Compound, Space group, System, Functional, Result, measured
wolframite-type FeMoO4, No. 13, "(001) slab, 7.3 Å thick film", PBEsol, density of states within about 0.2 eV of the Fermi energy 0.285 states/eV per atom; DOS spin polarization near EF -99.28 %; maximum atom-resolved spin moment 3.398 μB, -
scheelite-type YVO4, I41/a, "Ge substituting for V, 25% Ge", PBEsol, total spin magnetic moment of the cell 1 μB; maximum atom-resolved spin moment 0.117 μB, -
C40 TiSi2, -, -, r2SCAN, average volume per atom 14.0 Å³/atom, TiSi2 (Fddd): volume 14.14 Å³/atom (diffraction)
RhRu6, C2/m, -, SG4, average volume per atom 13.4 Å³/atom, -